Comparing methods with experiment: volume

### C4H10Hg2O6P2 (P21/c)
| source | value | notes |
|---|---|---|
| r2SCAN+rVV10 | 10.26 Å³/atom | calculated |
| experiment | 10.56 Å³/atom | 293 K, diffraction |

### C2Te2F6 (P21/c)
| source | value | notes |
|---|---|---|
| r2SCAN+rVV10 | 17.97 Å³/atom | calculated |
| r2SCAN+D4 | 18.72 Å³/atom | calculated |
| experiment | 19.47 Å³/atom | diffraction |

### CrCl2 (Pnnm)
| source | value | notes |
|---|---|---|
| HSE06 | 25.11 Å³/atom | calculated |
| PBE0 | 24.98 Å³/atom | calculated |
| r2SCAN | 23.19 Å³/atom | calculated |
| experiment | 23.00 Å³/atom | diffraction |
| experiment | 22.88 Å³/atom | diffraction |

### Al2O3 (Pna21)
| source | value | notes |
|---|---|---|
| HSE06 | 8.95 Å³/atom | calculated |
| PBEsol | 9.043 Å³/atom | calculated |
| PBE | 9.258 Å³/atom | calculated |
| experiment | 8.97 Å³/atom | diffraction |
| experiment | 9.03 Å³/atom | diffraction |

### ThMn2Si2 (I4/mmm)
| source | value | notes |
|---|---|---|
| r2SCAN+rVV10 | 17.47 Å³/atom | calculated |
| r2SCAN | 17.65 Å³/atom | calculated |
| PBE | 16.52 Å³/atom | calculated |
| experiment | 16.97 Å³/atom | diffraction |

### GaBO3 (R-3c)
| source | value | notes |
|---|---|---|
| r2SCAN | 7.37 Å³/atom | calculated |
| experiment | 8.53 Å³/atom | 100 K, diffraction |

### LiGeNbO5 (Pnma)
| source | value | notes |
|---|---|---|
| PET-OMAD-S (machine-learned potential) | 12.26 Å³/atom | calculated |
| r2SCAN | 12.25 Å³/atom | calculated |
| PBE | 12.65 Å³/atom | calculated |
| experiment | 12.18 Å³/atom | diffraction |

### Ta4AlC3 MAX phase
| source | value | notes |
|---|---|---|
| r2SCAN | 12.78 Å³/atom | calculated |
| PBE0 | 12.62 Å³/atom | calculated |
| PBE | 12.92 Å³/atom | calculated |
| experiment | 12.64 Å³/atom | 293 K, diffraction |